Simulation summary

DFT (PBEsol) run on V6PtPd [Pm-3, #200], ε_biax = +1.5% in the (001) plane finished: volume = 13.7 Å³/atom
GLLB-SC run on Al3Ta3N8 [P-6], at 10 GPa finished: computed smallest direct gap = 3.024 eV
DFT (r2SCAN) run on Na3AgMnO3 [Cc] finished: net moment = 0.00 μB/atom
DFT (PBE) run on Cu3Au-type PtNi3 finished: bulk modulus = 204 GPa
GFN1-xTB (tight binding) run on wurtzite gallium(III) arsenide [P6_3mc, #186], +3.6% [11-20] uniaxial strain, lateral dimensions fixed (remark: without LO-TO splitting) finished: top optical phonon = 204 cm-1; vs lab value: GaAs (P63mc): highest zone-centre phonon 267 cm⁻¹ (nanostructure, Raman scattering at room temperature)
PET-OMat-S (machine-learned potential) run on ReRhPdSn [F-43m, #216], under an applied pressure of 15 GPa finished: volume = 15.3 Å³/atom
DFT (PBE) run on GeSb2Te4, sheet, -1% uniaxial strain along a shortest lattice vector finished: ionization energy = 4.92 eV
PET-MAD-S 1.6 (machine-learned potential) run on CdZn3S3Se [Pm], +1.5% biaxial strain in the (001) plane finished: volume = 22.1 Å³/atom
rev-vdW-DF2 run on CdMg3S4 [P4mm] finished: density = 2.483 g/cm³, mean distance to the nearest neighbour = 2.496 Å, lattice constant a = 7.017 Å, lattice constant c = 4.259 Å, mean distance from the Mg site to its 4 nearest neighbours = 2.488 Å
GFN1-xTB (tight binding) run on GaAlP2 [P3m1], +2% uniaxial strain along [1-100], other dimensions held finished: energy relative to the unstrained cell = 3.300 meV/atom, uniaxial stress, positive in tension = 2.377 GPa
DFT (PBE) run on rutile (titania) finished: density = 4.151 g/cm³, mean distance to the nearest neighbour = 1.958 Å, lattice constant a = 4.644 Å, lattice constant c = 2.964 Å, mean distance from the Ti site to its 6 nearest neighbours = 1.973 Å; vs lab value: density 4.25 g/cm³ (rutile, synthetic), a = 4.593 Å (rutile)
HSE06@PBE run on WMoSeTe3 [P3m1, #156], ε_biax = -1% in the (0001) plane (remark: doubtful: the step to a band edge, which was taken from another method's bands, may not hold here) finished: computed smallest direct gap = 1.379 eV